Computed values

Crystal	Space group	System	expt.	Method	Shear modulus [GPa]	Young's modulus [GPa]
KCaBi	Pnma	-	-	r²SCAN+rVV10	13.4	33.9
CsBaGaBi2	Ima2	-	-	r²SCAN+rVV10	8.2	21.8
LuZnSn2	P4/nmm	-	-	DFT-r2SCAN	32	82
CuTaS3	Cm	no spin	-	DFT-r2SCAN	23	57
stannite Cu2HgGeTe4	I-42m	-	-	r²SCAN+rVV10	22	59
NiInSn2	P4/nmm	-	-	DFT-r2SCAN	43	108
MoBe3	R-3m	-	-	DFT-PBE	124	297
Rb6AlSb3	P2_1/m	-	-	r²SCAN+rVV10	8	21
SrAlGeF	P3m1	-	-	DFT-r2SCAN	39	96
SO3	P3_1	-	-	r²SCAN+rVV10	10	26
t-ZrO2	-	-	Young's modulus = 210 GPa (tetragonal, ceramic, Y2O3-stabilised (Y-TZP)); ZrO2 (monoclinic, P21/c): shear modulus = 96.3 GPa (polycrystal, 298 K)	DFT-r2SCAN	71	188
B2 FeRh	Pm-3m	-	Young's modulus = 170 GPa (measured Young's modulus)	DFT-PBE	64	173
SiB2P2	I-4	-	-	DFT-r2SCAN	138.5	317
Ta4V3W6Al3	Pmm2	-	-	DFT-r2SCAN	109	282
K2AgCuO4	Pmmm	-	-	r²SCAN+rVV10	28	72
Hf4Os5Sn	R-3m	NSP calculation	-	DFT-r2SCAN	124	317
TlAs2O6	P-31m	-	-	r²SCAN+rVV10	46	121
LiSc2Si2	P4/mbm	-	-	DFT-r2SCAN	52	128
Li2OsSi3	P6_3/mmc	-	-	DFT-r2SCAN	68	171
Rb5Nb4VO15	P1	-	-	r²SCAN+rVV10	26	68
Zr2ZnGa2	Fdd2	-	-	DFT-r2SCAN	77	190
Pb2OF2	P4_2/nmc	-	-	r²SCAN+rVV10	20	51.1
K2CoO3	Cmcm	-	-	r²SCAN+U	25	66
Bi13O12Cl15	P-1	NSP calculation	-	r²SCAN+rVV10	17.8	45.2
RbCuBr3	I4/mcm	-	-	r²SCAN+rVV10	9	24
PdTe2	P-3m1	-	-	DFT-r2SCAN	22	58
paramelaconite (Cu4O3)	-	-	-	DFT-PBE	21	59
Ti2CrH6	I4/mmm	-	-	DFT-PBE	73	190
NbBC	Cmcm	-	-	DFT-r2SCAN	204	496
WAlB MAB phase	-	-	-	DFT-r2SCAN	161	395
ReTeS	F-43m	-	-	r²SCAN+rVV10	51	128
Pt2HfSi	P6_3/mmc	-	-	DFT-r2SCAN	72.7	196